Computed values

GeSi7 (Pmm2), under 3 GPa / Tersoff (force field) / atomic volume: 19.7 Å³ per atom
PbSnO3 (P4mm) / LDA / atomic volume: 13.7 Å³ per atom [measured: PbSnO3 (Fd-3m): volume = 15.39 Å³/atom (diffraction)]
Sr3Co2O5Cl2 (I4/mmm), uniaxial strain ∥ [110]: +0.75% / PBE+D3(BJ) / atomic volume: 14.8 Å³ per atom [measured: unstrained Sr3Co2O5Cl2 (I4/mmm): volume = 15.06 Å³/atom (diffraction)]
TaNbC2 (Fd-3m) / MACE-MPA-0 (machine-learned potential) / atomic volume: 11.3 Å³ per atom
MgCd3Cu2O6 (P3m1), +0.8% biaxial strain in the (0001) plane / PET-OMat-S (machine-learned potential) / atomic volume: 14.1 Å³ per atom
SnNiBO4 (Cmce) / PBE+U / atomic volume: 11.5 Å³ per atom
Na2Li4Cr2O7 (C2) / PBE+U / atomic volume: 9.9 Å³ per atom
ZrN (P6_3/mmc), biaxial ε∥ = +2.25%, (10-10) plane / r2SCAN / atomic volume: 12.5 Å³ per atom [measured: unstrained ZrN (Fm-3m): volume = 11.99 Å³/atom (diffraction)]
BaPbTi2O6 (Pmm2) / SevenNet-l3i5 (machine-learned potential) / atomic volume: 13.3 Å³ per atom
BAl3Sb4 (Pmm2) / optB88-vdW / atomic volume: 27.4 Å³ per atom
GeSi2O6 (C2) / PET-OMat-S (machine-learned potential) / atomic volume: 13.6 Å³ per atom
rock-salt YN, uniaxial strain ∥ [110]: -1.6% / PBE / atomic volume: 14.5 Å³ per atom [measured: unstrained YN (Fm-3m): volume = 14.65 Å³/atom (diffraction)]
CdHgTe2 (R3m) / PBE / atomic volume: 37.0 Å³ per atom
SrScCu10 (P6/mmm), under 8 GPa / PBE / atomic volume: 14.2 Å³ per atom
AgH4YO4 (P2/m) / MACE-MPA-0+D3(BJ) (machine-learned potential) / atomic volume: 10.6 Å³ per atom
Pt2Ni2SiGe3 (Pm) / MACE-MPA-0 (machine-learned potential) / atomic volume: 15.0 Å³ per atom